First-principles data

vdW-DF-cx predicts that tetragonal ordered Sr2.5Ca0.5Cd2 (space group P4/mmm, #123) has a density of states N(E) averaged over approximately E_F ± 0.2 eV of 0.779 states/eV per atom.
PBEsol predicts that orthorhombic ReZrSe4 (space group Cmmm, #65) (at the lattice parameters of ReTiSe4) has a density of states N(E) averaged over approximately E_F ± 0.2 eV of 0.686 states/eV per atom.
vdW-DF2 predicts that A15 Nb3Ir ((111) biaxial strain, ε = -2.4%) has a density of states N(E) averaged over approximately E_F ± 0.2 eV of 0.747 states/eV per atom.
PBEsol predicts that orthorhombic TaVMo (space group Imma, #74) has a density of states N(E) averaged over approximately E_F ± 0.2 eV of 0.470 states/eV per atom.
PBEsol predicts that orthorhombic Ta4IrCu3 (space group Pmmm, #47) has a density of states N(E) averaged over approximately E_F ± 0.2 eV of 0.735 states/eV per atom, a shear modulus (VRH average) of 66.07 GPa, a Young's modulus E in the Hill approximation of 180.1 GPa, a VRH Poisson's ratio of 0.363, a longitudinal wave velocity of the polycrystalline aggregate of 4.449 km s⁻¹ and a transverse sound velocity v_t of the polycrystalline aggregate of 2.064 km s⁻¹.
r²SCAN+SOC predicts that orthorhombic CaIrGaSn (space group Cmc2_1, #36) (external pressure of 1 GPa) has a density of states N(E) averaged over approximately E_F ± 0.2 eV of 0.441 states/eV per atom.
LDA predicts that monoclinic PbSn2ZnS4 (space group P2/m, #10) has a density of states N(E) averaged over approximately E_F ± 0.2 eV of 0.083 states/eV per atom.
r²SCAN+SOC predicts that orthorhombic SrPd2AsP3 (space group Imm2, #44) has a density of states N(E) averaged over approximately E_F ± 0.2 eV of 0.163 states/eV per atom.
r2SCAN predicts that trigonal V4Ga2GeC (space group P-3m1, #164) has a density of states N(E) averaged over approximately E_F ± 0.2 eV of 0.779 states/eV per atom.
r2SCAN predicts that orthorhombic NbPd2 (space group Immm, #71) (external pressure of 12 GPa) has a density of states N(E) averaged over approximately E_F ± 0.2 eV of 0.555 states/eV per atom and an average Fermi velocity of 6.100 10⁵ m/s.
PBEsol predicts that CrB3 (space group R-3m) has a density of states N(E) averaged over approximately E_F ± 0.2 eV of 0.362 states/eV per atom.
r²SCAN+rVV10 predicts that trigonal ZrTaSTe3 (space group P3m1, #156) (under biaxial strain of +3% in the (0001) plane, other dimensions fixed) has a density of states N(E) averaged over approximately E_F ± 0.2 eV of 0.644 states/eV per atom.
r2SCAN gives tetragonal Ti3Cu4 (space group I4/mmm, #139) ((001) biaxial strain, ε = -1.2%) a density of states N(E) averaged over approximately E_F ± 0.2 eV of 0.390 states/eV per atom, a spin polarization P close to the Fermi level of -6.17 %, a maximum atom-resolved spin moment of 0.410 μ_B, an energy difference ΔE with respect to the unstrained lattice of 3.032 meV atom⁻¹ and an avg. in-plane stress (+ = tension) of -2.646 GPa. In experiments on unstrained Ti3Cu4 (I4/mmm), the ordered moment is 0.17 μB (single crystal, for Ti, 5 K, single-crystal neutron diffraction).
HSE06 predicts that orthorhombic MoAu5 (space group Cmmm, #65) (remark: not the ground state) has a density of states N(E) averaged over approximately E_F ± 0.2 eV of 0.326 states/eV per atom, a spin polarization P close to the Fermi level of -14.35 % and a maximum atom-resolved spin moment of 3.005 μ_B.
rVV10 predicts that rhombohedral AsSb2Se4 (space group R-3m, #166) (at the lattice parameters of AsSb2Te4) (remark: doubtful: a control may not isolate what it is meant to, or may not be quite as described) has a density of states N(E) averaged over approximately E_F ± 0.2 eV of 0.404 states/eV per atom.
WC predicts that rhombohedral BaNi3 (space group R-3m, #166) ((0001) biaxial strain, ε = +3%) has a density of states N(E) averaged over approximately E_F ± 0.2 eV of 1.093 states/eV per atom and an average Fermi velocity of 2.437 10⁵ m/s.
TASK gives tetragonal CaLaMn4Ge4 (space group P4/mmm, #123) a density of states N(E) averaged over approximately E_F ± 0.2 eV of 0.511 states/eV per atom, a spin polarization P close to the Fermi level of -35.53 % and a maximum atom-resolved spin moment of 3.756 μ_B.
HSE06 gives RhPt2Cu4Ni (space group I4/mmm) (-0.5% biaxial strain in the (001) plane) a density of states N(E) averaged over approximately E_F ± 0.2 eV of 0.605 states/eV per atom, an energy difference ΔE with respect to the unstrained lattice of 0.357 meV atom⁻¹ and an avg. in-plane stress (+ = tension) of -0.736 GPa.
SOGGA gives monoclinic Sr2TiNbO6 (space group C2/m, #12) a density of states N(E) averaged over approximately E_F ± 0.2 eV of 0.203 states/eV per atom.
LDA predicts that orthorhombic SiCAs2 (space group Pmn2_1, #31) has a density of states N(E) averaged over approximately E_F ± 0.2 eV of 0.094 states/eV per atom.
r2SCAN predicts that cubic Cd3SnTe4 (space group Pm-3m, #221) (strained +0.75% in shear between [110] and [001]) has a density of states N(E) averaged over approximately E_F ± 0.2 eV of 0.174 states/eV per atom, an energy difference ΔE with respect to the unstrained lattice of 0.113 meV atom⁻¹ and a shearing stress of 0.158 GPa.
r²SCAN+rVV10 predicts that Pb2Se3 (space group R-3c) (+0.5% biaxial strain in the (0001) plane) has a density of states N(E) averaged over approximately E_F ± 0.2 eV of 0.806 states/eV per atom, an energy difference ΔE with respect to the unstrained lattice of 0.190 meV atom⁻¹ and an avg. in-plane stress (+ = tension) of 0.218 GPa.
r2SCAN gives hexagonal CaInPb (space group P6_3/mmc, #194) (external pressure of 2 GPa) a density of states N(E) averaged over approximately E_F ± 0.2 eV of 0.389 states/eV per atom.
PBEsol predicts that MnNi7 (space group P-6m2) has a density of states N(E) averaged over approximately E_F ± 0.2 eV of 1.462 states/eV per atom, a spin polarization P close to the Fermi level of -63.24 % and a maximum atom-resolved spin moment of 3.084 μ_B.